crystal; symmetry; system; theory; mean atomic volume [Å3/atom]; experimental value
ordered Mg0.75Zn0.25O; C2/m, No. 12; -; optB88-vdW; 9.7; -
In5PAs3Sb; Cm, No. 8; -; GFN1-xTB (tight binding); 28.9; -
GaPb; P63/mmc; -; DFT-PBEsol; 25.9; -
fluorite-type Sn2Pt; Fm-3m, No. 225; -; DFT-PBE; 23.3; volume = 22.19 Å³/atom (diffraction)
NbTaCN; Pmn21, No. 31; -; DFT-PBE; 11.2; -
ordered Ga0.25Al0.75N; C2/m, No. 12; -1% (001) biaxial strain; DFT-PBEsol; 10.0; -
YLa3O6; Cm, No. 8; -; DFT (r2SCAN); 15.7; -
HfSi5N8; I-4, No. 82; -; PET-OMat-S+D3(BJ) (machine-learned potential); 10.5; -
omega-Ti; -; -; DFT-PBE; 17.2; Ti (P63/mmc): volume = 17.66 Å³/atom (diffraction)
Ag2Co7Sn3; P3m1; -; PET-OMat-S (machine-learned potential); 14.6; -
IrIn; Pm-3m; +3% biaxial strain in the (001) plane; PET-OMat-S (machine-learned potential); 17.6; -
tetragonal TiPbO3; P4mm, No. 99; [100] axis strained uniaxially by -1.2%; DFT-PBEsol; 12.8; unstrained TiPbO3 (P4mm): volume = 12.68 Å³/atom (298 K, diffraction)